Simulation summary

Compound	Space group	Method	Heat of formation [eV per atom]	lab value
skutterudite As3Rh	-	vdW-DF-cx	-0.4	-
Ruddlesden–Popper Sr3Ti2O7	I4/mmm	r²SCAN+D3	-3.4	-
thio-LISICON GeLi4S4	-	r²SCAN	-1.2	-
zinc-blende HgSe	-	BLYP	-0.1	formation enthalpy = -59 kJ/mol, or -0.306 eV/atom (cubic)
beta-MgMoO4	C2/m	revPBE	-2.2	formation enthalpy = -329.9 kcal/mol, or -2.384 eV/atom (298 K)
L21 HfNi2Sn	-	HSE	-0.6	-
defect chalcopyrite Ga2HgSe4	-	revTPSS	-0.5	-
As2Zn	P2_1/c	rev-vdW-DF2	-0.1	formation enthalpy = -73.61 kJ/mol, or -0.2543 eV/atom (emf of a molten-salt cell)
η-Ni3Ti	P6_3/mmc	MACE-MPA-0 (a learned potential that was trained on PBE), at its own relaxed structure and not DFT's	-0.5	formation enthalpy = -0.36317 eV/atom (298 K)
α-Ta5Si3	I4/mcm	rev-vdW-DF2	-0.6	formation enthalpy = -335 kJ/mol, or -0.434 eV/atom (298 K)
AlSb	F-43m	LAK	-0.2	formation enthalpy = -12.44 kcal/mol, or -0.2697 eV/atom (sphalerite, 298 K, extrapolated from 800 K with constant ΔCp, solid-electrolyte emf)
Li2MoO6Te	P2_1/c	BLYP	-1.9	-